Crystal; Symmetry; Theory; Volume [Å^3/atom]; expt.
Hf1 S4 V1; #10; PBE+D3(BJ); 18.9; -
rhombohedral Bi; -; DFT-PBE; 36.7; volume 35.07 Å³/atom (78 K, diffraction)
4H-SiC; -; PET-MAD-S 1.6 (machine-learned potential); 10.4; SiC (R3m): volume 10.35 Å³/atom (diffraction)
Mo1 N2 Ti1; #164; MACE-MPA-0 (machine-learned potential); 9.9; -
LaSbTe; P4/nmm; DFT-PBEsol; 30.0; -
Al2 Ga1 In2 N6 Sc1; #8; DFT-PBEsol; 12.8; -
Pd2 Si1; #189; DFT-PBEsol; 13.9; volume 13.94 Å³/atom (diffraction)
CuAu-I AlGaAs2; -; GFN1-xTB (tight binding); 22.8; -
Cs1 I6 Rb1 Sn1; #216; DFT-PBEsol; 42.3; -
Ag2 Ge1 Si1 Ti2; #31; DFT-r2SCAN; 16.2; -
Ba2 O6 Ti1 Zr1; #123; rigid-ion Morse (force field); 13.8; -
Cd1 O2 Zn1; #123; MACE-MPA-0 (machine-learned potential); 12.1; -